{"formula": "beta-Pt₃Nb", "xc": "r2SCAN, corrected for spin-orbit coupling", "formation energy [eV per atom]": -0.70}
{"formula": "SnCdNa₂S₄", "sg": "C2, No. 5", "xc": "PBE", "formation energy [eV per atom]": -0.80}
{"formula": "CoNb2O6", "sg": "Pbcn", "xc": "B3LYP", "formation energy [eV per atom]": -2.66}
{"formula": "GdCd₄O₁₀B₃", "sg": "Cm, No. 8", "xc": "PBEsol", "formation energy [eV per atom]": -2.05}
{"formula": "baryte (barium sulfate)", "xc": "vdW-DF2", "formation energy [eV per atom]": -2.31, "experiment": "formation enthalpy -1473 kJ/mol (barite, 298 K)"}
{"formula": "hafnium tin carbide MAX phase", "xc": "HSE06+D3", "formation energy [eV per atom]": -0.95}
{"formula": "monoclinic hafnium oxide", "xc": "r2SCAN0", "formation energy [eV per atom]": -3.88, "experiment": "formation enthalpy -1144.7 kJ/mol (monoclinic, 298 K)"}
{"formula": "Nowotny–Juza lithium zinc nitride", "xc": "RPBE", "formation energy [eV per atom]": -0.14, "experiment": "formation enthalpy -137 kJ/mol (powder, high-temperature oxide melt drop solution calorimetry)"}
{"formula": "orthorhombic chrome carbide", "xc": "SCAN", "formation energy [eV per atom]": 0.02, "experiment": "formation enthalpy -88.8 kJ/mol, or -0.184 eV/atom (orthorhombic, 298 K)"}
{"formula": "pyrochlore neodymium zirconate", "xc": "r2SCAN+D4", "formation energy [eV per atom]": -3.80, "experiment": "formation enthalpy -967.24 kcal/mol (298 K)"}
{"formula": "AgPdI₃O₉", "sg": "P-1, No. 2", "xc": "revPBE", "remark": "it relaxed far from the starting structure", "formation energy [eV per atom]": -0.14}
{"formula": "ZrBa₂S₄", "sg": "I4/mmm, No. 139", "xc": "r²SCAN", "formation energy [eV per atom]": -2.23}
{"formula": "gold monoselenide", "sg": "C2/m, No. 12", "xc": "PBE", "formation energy [eV per atom]": -0.12, "experiment": "formation enthalpy -1.9 kcal/mol, or -0.0412 eV/atom (α, 298 K)"}
{"formula": "zero-dimensional perovskite tetracesium lead hexabromide", "xc": "vdW-DF-cx", "formation energy [eV per atom]": -1.63}
{"formula": "claudetite (As2O3)", "sg": "P21/c", "xc": "PBEsol", "formation energy [eV per atom]": -1.22, "experiment": "formation enthalpy -654.8 kJ/mol (claudetite (monoclinic))"}
{"formula": "Pd2TiIn", "sg": "Fm-3m", "xc": "revPBE+D3", "formation energy [eV per atom]": -0.59}